Calculated properties

[r2SCAN+U] VO (vanadium monoxide) (P63/mmc, no. 194), temperature: 300 (remark: without scattering by spins): largest eigenvalue of κ_lat (r2SCAN+U, phonon BTE, T = 300 K) = 60.75 W/(m K), average κL at 300 K without isotope scattering (r2SCAN+U, phonon BTE) = 57.44 W/(m K), κph,a (300 K, r2SCAN+U BTE) = 55.74 W/(m K), b-axis κL at 300 K from the phonon BTE with r2SCAN+U = 55.74 W/(m K), c-axis lattice thermal conductivity at 300 K from the Boltzmann transport equation with r2SCAN+U = 60.75 W/(m K)
[r²SCAN] β-niobium oxynitride(1 1 1): surface energy per unit area = 1.40 J/m2
[r²SCAN] NaLiYScSeS3 (R3m, no. 160): volume = 21.0 A^3/atom
[r2SCAN+rVV10] Ag3NOF10 (P1): volume = 13.3 A^3/atom
[r²SCAN] ScVC2 (P63/mmc, no. 194), spin-orbit: if heavy: lowest principal value of ρe-ph at 300 K from r2SCAN with any correction for spin-orbit interaction = 10.30 μΩ cm, ρ_max/ρ_min over directions (r2SCAN, SOC-corrected where applicable) = 1.88, ρph(77 K) from Ziman's formula (r2SCAN, with any SOC correction) = 0.42 μΩ cm, phonon-limited temperature coefficient of resistivity α (300 K) = 0.531 % per K, Drude relaxation time at 300 K (r2SCAN, with any spin-orbit correction) = 19.9 fs, ωp (r2SCAN + SOC correction, if any) = 4.49 eV
[DD-r2SCANH with spin-orbit coupling] CdSc2O4 (Fd-3m, no. 227): computed bandgap energy = 5.48 eV
[r2SCAN+rVV10] TbSb (Fm-3m): volume = 29.6 A^3/atom; vs experiment: volume = 29.36 Å³/atom (diffraction)
[r²SCAN] Mo2P (dimolybdenum phosphide) (P-62m, no. 189), (11-21) facet: surface energy per unit area = 1.37 J/m2
[r²SCAN] BaNb2Si4O14 (Cmm2, no. 35): E_form = -3.05 eV per atom
[r2SCAN+U] NiCr2O7 (P21): computed bandgap energy = 2.38 eV
[r2SCAN+rVV10] Cs2AgSbSe4 (P-1, no. 2): G-modulus = 7 GPa, modulus of elasticity = 19 GPa
[r2SCAN+rVV10] MgSnAs8 (C2221): density ρ = 5.20 g/cc, energy above the lowest-energy combination of other phases = 61 meV per atom, cohesive energy (E_coh) = 3.09 eV per atom, total density of states (TDOS) at EF = 0.00 per eV per atom
[r²SCAN] HfIr3B (Pm-3m, no. 221): bulk elastic modulus = 281 GPa
[r2SCAN+U] Ba2U2O7 (Imma, no. 74): bulk elastic modulus = 112 GPa
[r²SCAN] ScO (scandium monoxide) (P63/mmc, no. 194): line resistivity at 8 nm linewidth and 300 K (square cross-section, r2SCAN) = 17.2 μΩ cm
[r2SCAN+U] alpha-CoV2O6 (C2/m): volume = 11.2 A^3/atom; vs experiment: CoV2O6 (C2): volume = 11.12 Å³/atom (diffraction)
[G₀W₀@r2SCAN, with spin-orbit coupling where it matters, averaged at 300 K, over all directions] CdZnTe2 (I-42d, no. 122): direction-averaged hole mass from G0W0 = 0.48 m₀
[r2SCAN+rVV10] CdZnAs4 (P21/c, no. 14): bulk elastic modulus = 57 GPa
[rev-vdW-DF2] Nb2MoB2C2 (R-3m, no. 166): density ρ = 7.68 g/cc, energy above the lowest-energy combination of other phases = 151 meV per atom, total density of states (TDOS) at EF = 0.57 per eV per atom
[r2SCANh] KNbS2 (P63/mmc, no. 194): computed bandgap energy = 1.40 eV
[Boltzmann equation in PET-OMat, on a structure that the potential relaxed and DFT didn't] FeCrO3 (R3c, no. 161), temperature: 300: average fractional linewidth Γ/ω at T = 300 K from the phonon BTE with an ML potential = 1.05 %, relative weight of the Wigner coherence term in κ_lat at 300 K (BTE with an ML interatomic potential) = 1.50 %, proportion of heat-carrying phonon scattering due to 4-phonon interactions at 300 K (Peierls-Boltzmann equation, machine-learning force field) = 3.4 %, MFP below which phonons contribute 50% of κ_lat at 300 K (ML potential, BTE) = 57.5 nm
[r²SCAN] LiNi2Al (I4/mmm, no. 139): electrical resistivity at 300 K = 4.0 μΩ cm
[r²SCAN] Ba9Pb16Zr6Ti2O25Se2S14(0 1 0) (Fmm2, no. 42): surface energy per unit area = 0.22 J/m2
[r2SCAN, from the elastic constants] GaN (gallium(III) nitride): vL (polycrystal) = 7.56 km/s, S-wave velocity VS of the polycrystalline aggregate = 4.32 km/s, ΘD (elastic) = 635 K; vs experiment: longitudinal speed of sound = 7.8 km/s (from the single-crystal elastic constants), transverse speed of sound = 4.444 km/s (single crystal, average of measured single-crystal elastic constants), Debye temperature = 600 K (wurtzite)